{"compound": "In3GaSe4", "space_group": "#160", "system": "-1.5% (0001) biaxial strain", "method": "r2SCAN+D3(BJ)", "remark": "without LO-TO splitting", "highest Γ-point phonon frequency [cm-1]": 269}
{"compound": "wolframite indium orthoniobate", "system": "[100]–[010] shear strain: +3%", "method": "PET-MAD-S 1.6 (machine-learned potential)", "remark": "without LO-TO splitting", "highest Γ-point phonon frequency [cm-1]": 782, "expt.": "unstrained InNbO4 (P2/c): highest zone-centre phonon 817 cm⁻¹ (powder, Raman spectroscopy)"}
{"compound": "Ta5Mo", "space_group": "Cmmm", "method": "GGA-PBEsol", "remark": "without LO-TO splitting", "highest Γ-point phonon frequency [cm-1]": 203}
{"compound": "In3GaAlP5", "space_group": "#44", "method": "r²SCAN", "remark": "without LO-TO splitting", "highest Γ-point phonon frequency [cm-1]": 427}
{"compound": "β-molybdenum monoboride", "system": "+0.5% (010) biaxial strain", "method": "GGA-PBEsol", "remark": "without LO-TO splitting", "highest Γ-point phonon frequency [cm-1]": 686}
{"compound": "CsNbF6", "space_group": "R-3m", "method": "r²SCAN", "remark": "without LO-TO splitting", "highest Γ-point phonon frequency [cm-1]": 671}
{"compound": "YOsGe3", "space_group": "#107", "method": "rev-vdW-DF2", "remark": "without LO-TO splitting", "highest Γ-point phonon frequency [cm-1]": 280}
{"compound": "PbAu2ZnGa", "space_group": "#156", "method": "r²SCAN", "remark": "doubtful: it relaxed to a cell whose proportions differ from the given one's by over 8%; without LO-TO splitting", "highest Γ-point phonon frequency [cm-1]": 161}
{"compound": "Cs2MoOBr5", "space_group": "#107", "system": "+3% (001) biaxial strain", "method": "CHGNet 0.3.0 (machine-learned potential)", "remark": "without LO-TO splitting", "highest Γ-point phonon frequency [cm-1]": 809}
{"compound": "Ag2ScGaSe4", "space_group": "#82", "method": "HSE", "remark": "without LO-TO splitting", "highest Γ-point phonon frequency [cm-1]": 276}
{"compound": "SnTaNbO6", "space_group": "Cm", "system": "-1% biaxial strain in the (001) plane", "method": "HSE", "remark": "without LO-TO splitting", "highest Γ-point phonon frequency [cm-1]": 901}
{"compound": "GdInAl3", "space_group": "#107", "method": "GGA-PBEsol", "remark": "not the ground state; without LO-TO splitting", "highest Γ-point phonon frequency [cm-1]": 350}